[DFT (PBEsol)] Ti4LiCu (Cmmm): calculated band-gap energy = 0.00 eV
[vdW-DF2] lanthanum cadmium nickel oxide La4CdNiO4 (Cmmm, #65): calculated band-gap energy = 0.00 eV
[DFT-LDA] Tl3AgP2Se2 (P-4m2, #115): calculated band-gap energy = 0.00 eV
[BLYP] Pd-Cu-Au-Zn compound Pd6CuAu2Zn3 (Cmmm, #65), at p = 5 GPa: calculated band-gap energy = 0.00 eV
[HSE06 hybrid DFT] Ti-Nb-In compound TiNbIn2 (P4/mmm, #123): calculated band-gap energy = 0.00 eV
[HSE06 hybrid DFT] Mg2V2O7 (magnesium pyrovanadate) (C2/m, #12), (100) plane strained biaxially by -1.5%: calculated band-gap energy = 4.14 eV
[r²SCAN+SOC] ZnLi2GeSe4 (I-42m, #121): calculated band-gap energy = 1.59 eV [expt.: ZnLi2GeSe4 (monoclinic, Pc): band gap = 1.86 eV]
[optB88-vdW] VAu4 (I4/mmm), -3% biaxial strain in the (001) plane: calculated band-gap energy = 0.00 eV
[HSE06 hybrid DFT] Al2BP3 (P3m1, #156), +2% axial strain in the [0001] direction: calculated band-gap energy = 1.70 eV
[DD-RSH-CAM] BeHgZn2S4 (R3m), -0.75% uniaxial strain along [1-100]: calculated band-gap energy = 2.44 eV
[r2SCAN meta-GGA] Cd-Y-Ag compound CdY2Ag (P4/mmm, #123), (001) plane strained biaxially by +2.4%: calculated band-gap energy = 0.00 eV
[DFT (PBEsol)] BaTi2O5 (barium dititanate) (C2, #5): calculated band-gap energy = 2.12 eV [expt.: band gap = 3.4 eV (single crystal, optical absorption edge)]
[HSE06 hybrid DFT] K2SeCl4 (I4/mmm, #139): calculated band-gap energy = 3.44 eV
[GAM] indium aluminum phosphide In2Al5P7 (R3m, #160): calculated band-gap energy = 1.82 eV
[DFT-LDA] ZnTe (zinc telluride), shear strain of +6.75% between the [001] and [110] directions: calculated band-gap energy = 1.02 eV [expt.: unstrained ZnTe (F-43m): band gap = 2.26 eV (bulk)]
[DSH] CsTiO6Cl (P312): calculated band-gap energy = 4.80 eV
[r²SCAN+D3(BJ)-ATM] magnesium copper phosphide Mg2Cu3P (R-3m, #166), fixed Mg2Cu3As cell: calculated band-gap energy = 0.00 eV
[HSE06 hybrid DFT] VB3 (C2/m): calculated band-gap energy = 0.00 eV
[HSE06 hybrid DFT] TlCaSbCl6 (P312, #149): calculated band-gap energy = 3.88 eV
[WC] lead iron oxide PbFeO3 (Pm-3m, #221): calculated band-gap energy = 0.00 eV
[HSE03] SmNi2P2 (Fmmm): calculated band-gap energy = 0.00 eV
[HSEsol] yttrium silver gallium silicide Y2Ag4GaSi3 (Amm2, #38): calculated band-gap energy = 0.00 eV
[HSE06 hybrid DFT] Nb-Cu compound Nb5Cu (Cmmm, #65), fixed V5Cu cell: calculated band-gap energy = 0.00 eV
[vdW-DF] RbTlPdF3Br (Pm), +2% biaxial strain in the (001) plane: calculated band-gap energy = 1.10 eV